HSE06 predicts that the (001) surface of Na3ScF6 [P21/c] (16.2 Å film) has a calculated smallest direct gap of 8.236 eV.

HISS+SOC gives a two-dimensional (2D) nanosheet of RhTeBr [C2/m, No. 12] (1-layer-thick film) a calculated smallest direct gap of 2.562 eV.

HSE06 gives the (010) surface plane of Ba3NF3 [P2_1/m, No. 11] (6.0 Å thick) a calculated smallest direct gap of 1.988 eV.

GW (G0W0 from PBEsol) gives the (11-20) surface plane of ordered AlP0.75As0.25 [P3m1, No. 156] (3.9 Å thick) a calculated smallest direct gap of 3.870 eV.

r2SCAN+D3(BJ)-ATM gives the (110) surface plane of HgCd2SSe2 [Cmc2_1, No. 36] (12.8 Å thick) a calculated smallest direct gap of 1.469 eV.

HSE06 predicts that the (001) surface of RbO4I [I41/a] (9.7 Å film) (remark: doubtful: two programs disagree under PBEsol) has a calculated smallest direct gap of 4.860 eV.

HSE06 gives the (100) surface plane of SnMg2SiP4 [I-4, No. 82] (11.6 Å thick) a calculated smallest direct gap of 1.622 eV.

In the lab, BaSi2 (Pnma) shows a smallest direct gap of 1.39 eV (film, 500 nm, 295 K, direct absorption edge from photocurrent spectrum). HSE06 gives the (001) surface plane of BaSi2 [P4_332, No. 212] (15.0 Å thick) (remark: doubtful: the gap is so narrow that the bands may be crossed or inverted) a calculated smallest direct gap of 0.361 eV.

rev-vdW-DF2 predicts that BSe [R-3m, No. 166] has a calculated smallest direct gap of 2.907 eV.

GLLB-SC predicts that a two-dimensional (2D) nanosheet of ZrHfS2Se2 [Cm, No. 8] (3-layer) has a calculated smallest direct gap of 1.543 eV.

When bulk CaCl2 (Pnnm) is measured, the band gap is 10.5 eV (single crystal, XPS and quantum yield). vdW-DF predicts that the (101) surface of CaCl2 [P42/mnm] (6.9 Å film) has a calculated smallest direct gap of 5.139 eV.

Experiment gives bulk VScO4 (I41/amd) an optical gap of 3.49 eV (77 K, lowest band of the luminescence excitation spectrum). r2SCAN predicts that the (010) surface plane of VScO4 [P2/c, No. 13] (15.6 Å thick) has a calculated smallest direct gap of 2.417 eV.

HSE06 gives the (110) surface plane of K3BAs2 [C2/c, No. 15] (6.3 Å thick) a calculated smallest direct gap of 1.901 eV.

WC predicts that AlB2PAs2 [Imm2, No. 44] has a calculated smallest direct gap of 1.172 eV.

HSEsol gives the (001) surface plane of pyrite-type SiN2 (8.9 Å thick) a calculated smallest direct gap of 4.783 eV.

HSE06 predicts that the (100) surface plane of PdRb2P2 [Cmcm, No. 63] (6.5 Å thick) has a calculated smallest direct gap of 1.043 eV.